DFT results

We ran PET-MAD-S 1.6 (machine-learned potential) on Sc2Cu2Sn (space group P4/mbm) and found that its softest optical mode frequency at q = 0 (negative if unstable) is 86.97 cm-1.
When SnGe4C (space group Cm) is calculated with DFT (LDA), the theoretical electronic band gap is 0.0 eV.
We ran PET-OMAD-S (machine-learned potential) on Pb substituting for Ta (PbTa) in Ta2Sn (space group I4/mmm) (1 out of 18) and found that its ΔE_sub is 2.0 eV.
When the (10-10) surface of Ta2W9Mo (space group P-3m1) (3.9 Å film) is calculated with PET-MAD-S 1.6 (machine-learned potential), the E_surf is 3.5 J/m².
We ran vdW-DF3-opt1 on SiGeC3 (space group Cm) (remark: doubtful: it includes the strain energy of another functional's geometry) and found that its excess enthalpy over a mechanical mixture of Cm Si2C3 and Cm Ge2C3 is -2.530 meV atom⁻¹.
We ran DFT-r2SCAN on a neutral In vacancy (VIn) (site 3 of 5) in In5GaP3As3 (space group Cm) (supercell of 36 atoms) and found that its average displacement of first-nearest-neighbor atoms away from the defect site is -0.212 angstrom and its largest host-atom relaxation distance is 0.301 angstrom.
We ran DFT (LDA) on Zn substituting for Al (ZnAl) in In2AlBP4 (space group Amm2) (1 out of 4) (remark: doubtful: it includes the strain energy of another functional's geometry) and found that its ΔE_sub is 1.4 eV.
We ran PET-OMAD-S (machine-learned potential) on Ru substituting for Pt in PtTe (space group R-3m) (1 in 14) (remark: doubtful: it includes the strain energy of another functional's geometry) and found that its ΔE_sub is 1.5 eV.
We ran HISS on BaAgF5 (space group P-1) and found that its theoretical energy gap between occupied and unoccupied states is 4.588 eV.
We ran DSH on LaScO3 (space group R-3c) and found that its theoretical electronic band gap is 7.0 eV. As measured, LaScO3 (Pnma) has a band gap of 6.0 eV (onset of optical conductivity).
When InGaNSb (space group Pmn21) is calculated with MACE-MPA-0 (machine-learned potential), the B_0 is 56 GPa.
We ran r²SCAN+rVV10 on In substituting for Sn (InSn) in CdSnS2 (space group P4/mmm) (1 out of 8) and found that its ΔE_sub is -0.3 eV.
When a neutral Rh vacancy (Vac_Rh) (next to 8 Rh and 4 V) in VRh6Ga (space group P4/mmm) (supercell of 32 atoms) is calculated with SG4, the electronic density of states near the Fermi level (within about 0.4 eV) is 0.964 states/eV per atom.
When an ultrathin sheet of UNI (space group P4/nmm) (1-layer) is calculated with BEEF-vdW, the maximum atom-resolved spin moment is 2.004 μ_B.
When a neutral In vacancy in Sr3Pd7In2 (space group C2/m) (36-atom cell) is calculated with DFT-r2SCAN, the average displacement of first-nearest-neighbor atoms away from the defect site is -0.052 angstrom and the largest host-atom relaxation distance is 0.560 angstrom.
When a neutral Zn vacancy in HfZrZn4 (space group F-43m) (24-atom cell) is calculated with mBEEF, the electronic density of states near the Fermi level (within about 0.4 eV) is 0.965 states/eV per atom.